Crystal; Symmetry; Case; Method; Remark; Result; measured
InGaPSb; P4mm, tetragonal; with the lattice vectors of InGaAsSb; AM05; -; "density of states within about 0.2 eV of the Fermi level 0.384 states/eV per atom; mean Fermi velocity 7.637 10⁵ m/s"; -
VGa2; P6/mmm, hexagonal; -; PW91; -; "density of states within about 0.2 eV of the Fermi level 0.705 states/eV per atom; mean Fermi velocity 2.772 10⁵ m/s"; -
SrZn2Ge2; I4/mmm; -; RPBE; -; density of states within about 0.2 eV of the Fermi level 0.210 states/eV per atom; -
TiTaNb2; Fm-3m, cubic; -; PBE; -; "density of states within about 0.2 eV of the Fermi level 1.868 states/eV per atom; mean Fermi velocity 4.048 10⁵ m/s"; -
Hf2TiCN2; P-3m1; on the lattice of Hf2ZrCN2; RPBE; -; density of states within about 0.2 eV of the Fermi level 0.363 states/eV per atom; -
In2NAs; P-4m2, tetragonal; -; r²SCAN; doubtful; density of states within about 0.2 eV of the Fermi level 0.087 states/eV per atom; -
ZrTi2N3; I4/mmm; -; r²SCAN; -; "density of states within about 0.2 eV of the Fermi level 0.369 states/eV per atom; Drude plasma energy (mean over directions) 6.591 eV; Drude plasma energy (in the basal plane) 7.578 eV; Drude plasma energy (along c) 3.936 eV; resistivity times mean free path, ρλ (mean over directions) 7.894 10⁻¹⁶ Ω m²; resistivity times mean free path, ρλ (in the basal plane) 6.189 10⁻¹⁶ Ω m²"; -
Sm-type Li; -; shear strain of +1.12% between the [11-20] and [0001] directions; r²SCAN; -; "density of states within about 0.2 eV of the Fermi level 0.458 states/eV per atom; mean Fermi velocity 8.509 10⁵ m/s; Drude plasma energy (mean over directions) 6.782 eV; resistivity times mean free path, ρλ (mean over directions) 9.783 10⁻¹⁶ Ω m²; energy relative to the unstrained cell 0.043 meV/atom; shear stress 0.057 GPa"; unstrained Li (Im-3m): plasma energy 6.4 eV (by fitting optical data)
TaWN; P4/nmm, tetragonal; -; WC; -; density of states within about 0.2 eV of the Fermi level 0.248 states/eV per atom; -
WTiC; I-4m2, tetragonal; -; LDA; -; density of states within about 0.2 eV of the Fermi level 0.557 states/eV per atom; -
B2 TaMo; -; -; LDA; -; "density of states within about 0.2 eV of the Fermi level 0.549 states/eV per atom; mean Fermi velocity 8.567 10⁵ m/s; shear modulus (Hill average) 93.78 GPa; Young's modulus (Hill average) 250.8 GPa; elastic constant C11 429.9 GPa; elastic constant C12 170.9 GPa"; -
hcp Cd; P63/mmc; -; r²SCAN; -; "density of states within about 0.2 eV of the Fermi level 0.205 states/eV per atom; mean Fermi velocity 15.01 10⁵ m/s"; -
A15 Ta3Sn; -; -; PBE; -; density of states within about 0.2 eV of the Fermi level 1.165 states/eV per atom; -
WIr2Al; P4/mmm; -; PBEsol; -; "density of states within about 0.2 eV of the Fermi level 0.240 states/eV per atom; mean Fermi velocity 7.936 10⁵ m/s; shear modulus (Hill average) 175.0 GPa; Young's modulus (Hill average) 438.8 GPa; elastic constant C11 594.0 GPa; elastic constant C12 126.5 GPa"; -
B1 NbC; -; -; r²SCAN; -; "density of states within about 0.2 eV of the Fermi level 0.352 states/eV per atom; mean Fermi velocity 8.493 10⁵ m/s; Drude plasma energy (mean over directions) 7.660 eV; resistivity times mean free path, ρλ (mean over directions) 7.158 10⁻¹⁶ Ω m²"; -
HfTaC; P3m1, trigonal; with the lattice vectors of HfMoC; r²SCAN; -; "density of states within about 0.2 eV of the Fermi level 0.780 states/eV per atom; mean Fermi velocity 3.492 10⁵ m/s; Drude plasma energy (mean over directions) 4.829 eV; Drude plasma energy (in the basal plane) 4.852 eV; Drude plasma energy (along c) 4.782 eV; resistivity times mean free path, ρλ (mean over directions) 8.496 10⁻¹⁶ Ω m²"; -